Calculated properties

LDA predicts that InBPSb in P3m1 (-1.2% [1-100] uniaxial strain) (remark: doubtful: the gap is so narrow that the bands may be crossed or inverted) has a calculated minimum direct band gap of 0.442 eV.
MACE-MPA-0 (machine-learned potential) gives FeCo2Al in P4/mmm a Hill shear modulus of 97.16 GPa, a Hill Young's modulus E_H of 249.0 GPa, a stiffness matrix element C11 of 334.2 GPa, a stiffness matrix element C12 of 90.38 GPa, a stiffness matrix element C13 of 152.2 GPa and a stiffness matrix element C33 of 251.0 GPa.
HSE06 gives CsCl-type RuGa ((001) in-plane biaxial strain of +1.5%, no out-of-plane cell relaxation) a density of electronic states g(E) within roughly 0.2 eV on either side of the Fermi level of 0.518 states/eV per atom, a mean carrier speed at the Fermi energy of 8.976 10⁵ m/s, a strain energy of 6.511 meV per atom and an average of the two in-plane principal stresses (tension taken as positive) of 6.852 GPa.
WC predicts that dihafnium sulfide in P6_3/mmc (-2.4% [1-100] uniaxial strain) (remark: doubtful) has a density of electronic states g(E) within roughly 0.2 eV on either side of the Fermi level of 0.524 states/eV per atom.
HSE06 gives FrRbK2Cl4 in P2/m (on the lattice of CsRbK2Cl4) a calculated minimum direct band gap of 5.999 eV and a 50th-percentile optical transition energy of 11.93 eV.
PET-MAD-S 1.6 (machine-learned potential) predicts that Ta2NbMo5 in I4/mmm (remark: without LO-TO splitting) has a highest optical phonon frequency at Γ of 234 cm⁻¹.
r2SCAN gives In6Al2O in Fm-3m a bulk modulus of 45 GPa.
rev-vdW-DF2 gives α-diarsenic tritelluride ((100) biaxial strain, ε = -0.8%) a volume per atom of 28.4 Å³/atom. When unstrained As2Te3 (C2/m) is measured, the volume is 28.35 Å³/atom (300 K, diffraction).